DFT results

| Compound | Space group | Case | observed | Method | Remark | Result |
|---|---|---|---|---|---|---|
| NaTaSiO5(1 0 0) surface | C2/c, No. 15 | - | - | r2SCAN | - | valence band maximum below the vacuum level 6.4 eV |
| Mn2As3O6Br(0 1 0) surface | P2/c, No. 13 | - | - | the study of adsorption in HSE06 (starting from r2SCAN's structures) | - | energy of adsorption of CO from the Heyd–Scuseria–Ernzerhof (HSE06) functional 0.00 eV |
| Pr3Ni6Si2 | Im-3m, No. 229 | - | - | r2SCAN | - | rigidity modulus 57 GPa; Young's modulus 146 GPa |
| OsSbSe | P21/c, No. 14 | - | - | HSE06 | - | N_v*K* for holes (HSE06) 1.4; HSE06 hole effective mass along the lightest direction 0.78 mₑ; HSE06 hole effective mass along the heaviest direction 2.69 mₑ; minimum same-k energy spacing between the topmost valence band and the next near the valence band maximum in HSE06 0.12 eV; assured valence-band Fermi surface complexity factor N_v*K* from HSE06 1.1; assured HSE06 hole DOS effective mass 1.07 mₑ |
| Cu5As2 | Ibam | (110) surface | - | r2SCAN | on (110), O next to Cu, H to As | DFT-r2SCAN reaction barrier for H2O dissociation from the adsorbed molecular precursor 1.22 eV; dissociative adsorption barrier of gas-phase H2O (r2SCAN) 0.65 eV; r2SCAN dissociative adsorption energy of H2O (adjacent fragments) 0.45 eV; H2O dissociation TS energy (r2SCAN) 0.653 eV |
| Sc5Se7 | C2/m | - | - | r2SCAN+rVV10 | - | atomic volume 22 Å³/atom |
| TaRuB(3 1 1) surface | Pmma, No. 51 | - | - | r2SCAN | - | vacuum work function 4.7 eV |
| ZrPd6Bi(1 1 3) surface | P4/mmm, No. 123 | - | - | r2SCAN | - | surface energy per unit area 1.3 J m-2 |
| europium titanium oxide | Pm-3m, No. 221 | - | EuTiO3 (perovskite, slightly tetragonal at low temperature, I4/mcm): saturation moment per atom = 1.346 μB (powder, SQUID magnetometry) | r2SCAN | the magnetic order is undecided | largest atomic magnetic moment 6.68 μB; μ_0M_s 0.00 T; absolute spin polarisation at the Fermi level 0.00 %; E(lowest non-FM order) − E(FM) -4 meV per magnetic atom |
| Bi15SbO24 | P1, No. 1 | - | - | r2SCANh | - | formation energy per atom -1.3 eV per atom |
| calcia | - | spin polarization neglected | CaO (rock-salt, Fm-3m): formation enthalpy = -151.9 kcal/mol (298 K) | r2SCAN | - | formation energy per atom -3.2 eV per atom |
| stannic sulfide | Fd-3m, No. 227 | - | SnS2 (P-3m1): density = 4.5 g/cm³ (288 to 298 K), cohesive energy = 3.49 eV per atom (heats of formation) | r2SCAN+rVV10 | - | density ρ 4.36 g/cc; decomposition energy ΔE_d (compound minus competing phases) -81 meV atom⁻¹; energy of cohesion 3.69 eV per atom |